Simulation summary

Zn2TiGeO6 [R3] by a hybrid's calculation of manganese's light (HSE06 ΔSCF on r²SCAN+U's structure, scaled to measurement) => Mn²⁺ emission energy 1.89 eV
kravtsovite (PdAg2S), (530) surface by r²SCAN => surface energy per unit area 0.7 J/m2
Ca5Au2Sb [I4/mcm] by r²SCAN => mass per unit volume 5.15 g/cm3, ΔE vs. competing phases 27 meV atom⁻¹, cohesive energy 3.32 eV/atom, N(EF) 0.48 per eV per atom
Co2Pd2Pt [P4/mmm], (001) surface by r²SCAN => r2SCAN-calculated oxygen adsorption energy ΔE_O 1.41 eV
NaSiTe2 [P-421c] by r²SCAN+rVV10 => area-weighted mean surface energy from the Wulff construction 0.21 J/m2, Wulff area ratio A_{hkl}/A_total for the dominant form 61 %, flatness of the equilibrium crystal habit 1, elongation of the Wulff polyhedron 1.56, sphericity of the Wulff shape 0.88, formation energy E_f of 5 nm NPs -0.399 eV/atom
Cu2Ge3O8 [C2/m] by r²SCAN+U+rVV10 => maximum on-site magnetic moment 0.73 μ_B, magnetic polarization J 0.00 T, energy advantage of parallel spin alignment over the best alternative arrangement -3 meV per magnetic atom
Cd4Se3S [Pmn21], Br on Se's site by a hydrogen-like model (on r²SCAN's band mass) (remark: a hydrogen-like estimate) => dopant donor ionisation energy from the conduction-band edge 0.02 eV, distance of the deepest charge transition level from the closer band edge 0.02 eV
Ni2SbTe [P-3m1] by r²SCAN => magnetic moment 0.0 Bohr magnetons per atom